{"compound": "Mn2AuIn", "space_group": "P4/mmm", "method": "DFT-PBEsol", "cell volume per atom [Å³ per atom]": 16.2}
{"compound": "GeTi₃O₈", "space_group": "P312", "system": "-1.5% uniaxial strain along [0001]", "method": "GFN1-xTB (tight binding)", "cell volume per atom [Å³ per atom]": 20.6}
{"compound": "SnSi3", "space_group": "Pmma", "method": "GFN1-xTB (tight binding)", "cell volume per atom [Å³ per atom]": 23.9}
{"compound": "ordered CdW₀.₅Mo₀.₅O₄", "space_group": "P2", "system": "-1.2% uniaxial strain along [001]", "method": "PBE+rVV10L", "cell volume per atom [Å³ per atom]": 12.8}
{"compound": "FeI₃O₉", "space_group": "P6₃", "system": "+1.6% uniaxial strain along [0001]", "method": "SevenNet-0 (machine-learned potential)", "remark": "not the ground state", "cell volume per atom [Å³ per atom]": 15.8}
{"compound": "Zn₃SeTe₂", "space_group": "P3m1", "method": "Stillinger-Weber (force field)", "cell volume per atom [Å³ per atom]": 26.5}
{"compound": "intermetallic Au₂AlSn", "space_group": "P6̄m2", "system": "-1.5% uniaxial strain along [0001]", "method": "PW91", "cell volume per atom [Å³ per atom]": 21.2}
{"compound": "Cs2YAgCl6", "space_group": "I4/mmm", "method": "PET-OMat-S+D3(BJ) (machine-learned potential)", "cell volume per atom [Å³ per atom]": 30.5}
{"compound": "BC₂N", "space_group": "P222₁", "system": "at 4 GPa", "method": "vdW-DF2", "cell volume per atom [Å³ per atom]": 6.3}
{"compound": "SrHCl", "space_group": "P4/nmm", "measured": "volume 19.55 Å³/atom (diffraction)", "method": "PET-OMAD-S (machine-learned potential)", "cell volume per atom [Å³ per atom]": 18.8}
{"compound": "RuSbS", "space_group": "P2₁/c", "method": "DFT-PBEsol", "cell volume per atom [Å³ per atom]": 18.1}
{"compound": "In6GeS", "space_group": "P-6m2", "system": "at 0.5 GPa", "method": "DFT (LDA)", "cell volume per atom [Å³ per atom]": 28.4}